Calculated properties

When NbO6Sr2Zr (P4/mmm) (at the lattice parameters of Sr2TiNbO6) is calculated with PBE+U, the density of states N(E) averaged over approximately EF ± 0.2 eV is 0.199 states/eV per atom.

When MgNaP (P6_3mc) (biaxial ε∥ = +1.5%, (0001) plane) is calculated with PET-MAD-S 1.6 (machine-learned potential), the energy relative to the unstrained structure is 4.273 meV/atom and the mean in-plane stress (negative in compression) is 1.775 GPa.

When Heusler Ga2LiRh is calculated with PBEsol, the atomic volume is 13.4 Å³/atom. Experimentally, it has a volume of 13.55 Å³/atom (diffraction).

We ran PET-OMat-S (machine-learned potential) on BiGeSbSe4 (I-4m2) and found that its atomic volume is 27.4 Å³/atom.

We ran PET-OMAD-S (machine-learned potential) on β-cristobalite O2Si (Fd-3m) (ε_[001] = +2.4%, uniaxial) and found that its energy relative to the unstrained structure is 2.430 meV/atom and its uniaxial stress (tension positive) is 1.961 GPa.

We ran LDA on HfNbO6Pb2 (P4/mmm) (ε_[100] = -2%, uniaxial) and found that its density of states N(E) averaged over approximately EF ± 0.2 eV is 0.343 states/eV per atom, its energy relative to the unstrained structure is 5.997 meV/atom and its uniaxial stress (tension positive) is -7.357 GPa.

We ran SevenNet-l3i5 (machine-learned potential) on a nanosheet of BiNbSe4 (uniaxially strained in-plane by +1.5%, normal to a shortest lattice vector) and found that its energy relative to the unstrained structure is 1.155 meV/atom and its uniaxial membrane stress (negative in compression) is 0.553 N/m.

We ran PBE+D3(BJ) on AlBN2 (P-3m1) (at 4.5 GPa) and found that its atomic volume is 10.9 Å³/atom.

When Ag3AuCu2Sn2 (Amm2) (biaxial ε∥ = -2.25%, (001) plane) is calculated with PBEsol, the unit cell dimension a is 4.493 Å, the b is 5.785 Å, the lattice parameter c is 10.27 Å, the mass density is 11.01 g cm⁻³, the mean nearest-neighbour (NN) spacing is 2.768 Å and the shortest center-to-vertex distance in the Cu coordination polyhedron is 2.686 Å.

We ran r2SCAN on Ti3WSi8 (Amm2) and found that its mass density is 5.298 g cm⁻³, its mean nearest-neighbour (NN) spacing is 2.457 Å, its unit cell dimension a is 6.922 Å, its b is 3.517 Å, its lattice parameter c is 14.21 Å and its mean distance d_avg of the 12 nearest atoms from the Si site is 2.814 Å.

When CuLa2RuSb4 (P-4m2) is calculated with PBE, the magnetic moment is 0.04 μB per atom.

We ran r2SCAN on CsCuMoS4 (F-43m) and found that its mass density is 2.651 g cm⁻³, its mean nearest-neighbour (NN) spacing is 2.479 Å, its unit cell dimension a is 10.18 Å and its mean distance d_avg of the 4 nearest atoms from the Cu site is 2.226 Å.